First-principles data

Within DFT-PBE, HfTaNbN3 [I4mm] is found to have a density of states within about 0.2 eV of the Fermi level of 0.344 states/eV per atom, a Drude plasma energy (mean over directions) of 8.147 eV, a Drude plasma energy (in the basal plane) of 9.610 eV, a Drude plasma energy (along c) of 3.800 eV, a resistivity times mean free path, ρλ (mean over directions) of 6.661 10⁻¹⁶ Ω m² and a resistivity times mean free path, ρλ (in the basal plane) of 4.976 10⁻¹⁶ Ω m². SiSn [Pmma, no. 51] (ε_biax = -1.5% in the (001) plane) was studied in RPBE (remark: doubtful), where its density of states within about 0.2 eV of the Fermi level equals 0.083 states/eV per atom. Within rVV10, TlHgCl3 [Pm-3m, no. 221] is found to have a density of states within about 0.2 eV of the Fermi level of 0.082 states/eV per atom. Within LDA (VWN), RuNiAl2 [P4/mmm, no. 123] (ε_biax = +1% in the (110) plane) is found to have a density of states within about 0.2 eV of the Fermi level of 0.351 states/eV per atom and a mean Fermi velocity of 5.331 10⁵ m/s. δ′-NbN [P63/mmc] (at 10 GPa) was studied in DFT-PBE, where its density of states within about 0.2 eV of the Fermi level equals 0.197 states/eV per atom, its mean Fermi velocity equals 4.707 10⁵ m/s, its Drude plasma energy (mean over directions) equals 3.426 eV, its Drude plasma energy (in the basal plane) equals 3.196 eV, its Drude plasma energy (along c) equals 3.843 eV and its resistivity times mean free path, ρλ (mean over directions) equals 21.16 10⁻¹⁶ Ω m². Experiment gives NbN (Fm-3m) a plasma energy of 8.89 eV (film, Drude-Lorentz fit to a published dielectric function), a plasma energy of 7.17 eV (film, 295 K, Drude-Lorentz fit to published optical spectra) and a plasma energy of 9.15 eV (film, Drude-Lorentz fit to a published dielectric function). TiW [P21/m, no. 11] (ε_biax = +0.5% in the (001) plane) was studied in LDA (VWN), where its density of states within about 0.2 eV of the Fermi level equals 1.197 states/eV per atom and its mean Fermi velocity equals 3.336 10⁵ m/s. Within DFT-r2SCAN, Ag3In [Cmmm, no. 65] is found to have a density of states within about 0.2 eV of the Fermi level of 0.283 states/eV per atom. Within PBE+D3(BJ), NbPtS4 [P2/m, no. 10] (under 2 GPa) is found to have a density of states within about 0.2 eV of the Fermi level of 0.627 states/eV per atom. HfTiSi2 [Pmc21, no. 26] was studied in DFT-PBEsol, where its density of states within about 0.2 eV of the Fermi level equals 0.274 states/eV per atom. RuRhAl2 [P4/mmm, no. 123] (under 12 GPa) was studied in DFT (LDA), where its density of states within about 0.2 eV of the Fermi level equals 0.386 states/eV per atom and its mean Fermi velocity equals 5.746 10⁵ m/s. Within DFT-PBEsol, antifluorite Ir2P is found to have a density of states within about 0.2 eV of the Fermi level of 0.303 states/eV per atom, a mean Fermi velocity of 9.796 10⁵ m/s, a shear modulus (Hill average) of 104.5 GPa, a Young's modulus (Hill average) of 281.6 GPa, an elastic constant C11 of 632.5 GPa and an elastic constant C12 of 145.4 GPa. MoReS2Te2 [P3m1, no. 156] (ε_[0001] = +1.6%, uniaxial) was studied in vdW-DF2, where its density of states within about 0.2 eV of the Fermi level equals 0.450 states/eV per atom. Within DFT-r2SCAN, WMo [Ama2, no. 40] (ε_[010] = +1.2%, uniaxial) (remark: doubtful) is found to have a density of states within about 0.2 eV of the Fermi level of 0.383 states/eV per atom. YGa3N4 [Pmmm, no. 47] was studied in RPBE (remark: doubtful), where its density of states within about 0.2 eV of the Fermi level equals 0.056 states/eV per atom. Within DFT-PBEsol, Hf3Ge2 [P4/mbm] (-2% biaxial strain in the (110) plane) is found to have a density of states within about 0.2 eV of the Fermi level of 0.664 states/eV per atom, an energy relative to the unstrained cell of 12.63 meV/atom and a mean in-plane stress, positive in tension of -5.547 GPa. Ni2OSCl2 [Pmm2, no. 25] was studied in optB88-vdW, where its density of states within about 0.2 eV of the Fermi level equals 0.486 states/eV per atom, its spin polarisation near the Fermi level equals 32.63 % and its largest spin moment on one atom equals 0.330 μB. SnSiGe2 [P63mc, no. 186] was studied in DFT-r2SCAN, where its density of states within about 0.2 eV of the Fermi level equals 0.019 states/eV per atom. Within DFT-PBE, CoAuSn8 [C222, no. 21] (ε_[100] = -2%, uniaxial) is found to have a density of states within about 0.2 eV of the Fermi level of 0.441 states/eV per atom, an energy relative to the unstrained cell of 2.717 meV/atom and a uniaxial stress, positive in tension of -1.748 GPa. NbTaTi2Si4 [Pmm2, no. 25] was studied in DFT-PBEsol, where its density of states within about 0.2 eV of the Fermi level equals 0.536 states/eV per atom. BaHf3O6 [P4/mmm, no. 123] was studied in PBE+U, where its density of states within about 0.2 eV of the Fermi level equals 0.503 states/eV per atom. Within DFT-PBE, an ultrathin sheet of ZrSnSe3Te (biaxial strain ε∥ = +1.5%) is found to have a density of states within about 0.2 eV of the Fermi level of 0.178 states/eV per atom. Within DFT-PBE, Zn5Se2Te3 [C2/m, no. 12] is found to have a density of states within about 0.2 eV of the Fermi level of 0.401 states/eV per atom. Within LDA (VWN), a sheet of SnIn2Se4 is found to have a density of states within about 0.2 eV of the Fermi level of 0.269 states/eV per atom. Ti3VSi2Ge2 [Pmmm, no. 47] was studied in TPSS, where its density of states within about 0.2 eV of the Fermi level equals 0.648 states/eV per atom.